crystal & symmetry & case & functional & remark & result & experiment \\
\hline
Sc3N2 & R-3m & - & DFT-r2SCAN & - & volume 14.2 Å³ per atom & - \\
PtS-type PtO & - & - & HSE06, on r²SCAN+rVV10's cells & - & change in the HSE06 band gap for 1% of stretch in the plane 36.6 meV & - \\
rock-salt ScS & - & - & DFT-r2SCAN & - & density 3.62 g/cm³; energy above competing phases 16 meV/atom; cohesive energy 5.60 eV/atom; states at Fermi level 0.51 per eV per atom & density = 3.59 g/cm³ (pycnometry) \\
AlNbHf2 & Cmcm & - & DFT-r2SCAN & - & formation energy -0.24 eV per atom & - \\
Mg2Cu & Fddd & - & the RPA on formation and cohesion (on r²SCAN's orbitals) & - & cohesive energy by the RPA 2.10 eV per atom; formation energy by the RPA -0.10 eV per atom & formation enthalpy = -26.4 kJ/mol (powder, solution calorimetry in liquid tin) \\
CoFe2Mn & I4/mmm & - & DFT-r2SCAN & - & density 7.98 g/cm³; energy above competing phases 195 meV/atom; cohesive energy 4.28 eV/atom; states at Fermi level 0.53 per eV per atom & - \\
CsRu2As2 & I4/mmm & (001) surface & DFT-r2SCAN & - & work function 1.00 eV & - \\
SrO & Pm-3m & - & DFT-r2SCAN & - & net magnetic moment 0.00 μB per atom & - \\
CaB2C6 & Fmm2 & (010) surface & r²SCAN+rVV10 & - & work function 2.55 eV & - \\
Th3CaN4 & Pm-3m & - & r²SCAN+rVV10 & - & shear modulus 89 GPa; Young's modulus 228 GPa & - \\
Ca3Te2O6Br2 & C2/m & - & r²SCAN+rVV10 & - & density 3.97 g/cm³; energy above competing phases 60 meV/atom; cohesive energy 4.63 eV/atom & - \\
CdBa2As2(0 2 3) slab & Cmc2_1 & - & r²SCAN+rVV10 & may be polar & surface energy 0.73 J/m² & - \\
Nb2Ti3Sr4O15 & R-3m & - & DFT-HSE06 & - & net magnetic moment 0.00 μB per atom & - \\
SnMnCo2(2 1 0) slab & Fm-3m & - & DFT-r2SCAN & - & work function 4.22 eV & - \\
ZrPt8 & I4/mmm & - & DFT-r2SCAN & - & shear modulus 85 GPa; Young's modulus 229 GPa & - \\
IrFe3Sc2 & R-3m & - & DFT-r2SCAN & - & volume 15.3 Å³ per atom & - \\
half-Heusler VRuSb & F-43m & - & the relaxation of a second structure type (r²SCAN) & - & theoretical functional's gap in the ZrBeSi-type form 0.00 eV & - \\
Al2ZnMo(0 0 1) slab & I-4m2 & - & DFT-r2SCAN & - & surface energy 2.12 J/m² & - \\
Be2Si2As3P & C2 & - & AFQMC on cohesion (against r²SCAN) & - & correction by AFQMC to the cohesive energy 0.01 eV per atom & - \\
LuRuGe2 & Pbam & - & r²SCAN+DMFT at 600 K with a fixed double counting & - & magnetic ions' share of the states at the poorer edge of the gap by DMFT, taken as 0 if there is no gap or a wide band sets it 0.00 % & - \\
Li4P2O8·4H2O & P2_1/c & - & r²SCAN+rVV10 & - & bulk modulus 44 GPa & - \\
AlCdAgTe3 & C222_1 & - & an optimally tuned hybrid with spin-orbit coupling & - & theoretical band gap 2.07 eV & - \\
ScKRb2F6 & I4/m & - & DFT-r2SCAN & - & formation energy -3.57 eV per atom & - \\
2H-CrCuO2 & - & - & DFT-r2SCAN & - & largest atomic moment 2.41 μB; magnetisation 0.00 T; lead of parallel spins over the best other order -17 meV per magnetic atom & CrCuO2 (R-3m): ordered moment = 2.8 μB (single crystal, for Cr, 5 K, neutron diffraction) \\
RhSbAs & P2_1/c & - & HSE06, with r²SCAN's spin-orbit correction & - & theoretical band gap in the cell 0.55 eV & band gap = 0.4 eV (ceramic, 300 to 500 K, thermal gap, approximate, resistivity vs temperature) \\
BaTl3 & P63/mmc & - & r²SCAN+rVV10 & - & formation energy -0.40 eV per atom & - \\
Cs2Ca2TeO6 & C2/m & - & diffusion Monte Carlo on cohesion (with LDA's fixed nodes, against r²SCAN) & - & correction by diffusion Monte Carlo to the cohesive energy -0.16 eV per atom & - \\
BeSiAsP & Cc & - & AFQMC on cohesion (with the RPA's size correction) & - & cohesive energy by AFQMC 4.066 eV per atom; share of the cohesive energy that comes from correlation 41 % & - \\
Bi6SbO12 & R-3 & - & DFT-r2SCAN & - & net magnetic moment 0.00 μB per atom & - \\
Al2SiTe & I-42d & - & r²SCAN+rVV10 & - & shear modulus 33 GPa; Young's modulus 83 GPa & - \\
NiCa2TeO6 & P2_1/c & transition: Néel & HSE06 fit to orders & - & mean-field Néel temperature by the fit to orders in HSE06 12 K; Curie-Weiss temperature by the fit to orders in HSE06 -26 K; magnon bandwidth by the fit to orders in HSE06 5 meV; magnon speed by the fit to orders in HSE06 3.2 km/s & - \\
ordered In0.2Al0.8Sb & Imm2 & - & r²SCAN+rVV10 & - & net magnetic moment 0.00 μB per atom & - \\